First-principles data

At the GGA-PBEsol level, orthorhombic Nb2TaK3O9 (Amm2, #38) shows a volume of 13 Å³ per atom. According to GGA-PBE, orthorhombic Pd3Cs2Se4 (Fmmm, #69) has a volume of 31 Å³ per atom. At the PET-MAD-S 1.6 (machine-learned potential) level, cubic W4RbCsO12 (F-43m, #216) shows a volume of 15 Å³ per atom. At the MACE-MPA-0 (machine-learned potential) level, α-lithium aluminium oxide (R-3m, #166) shows a volume of 8 Å³ per atom. Experimentally, LiAlO2 (P41212) has a volume of 10.43 Å³/atom (345 K, diffraction).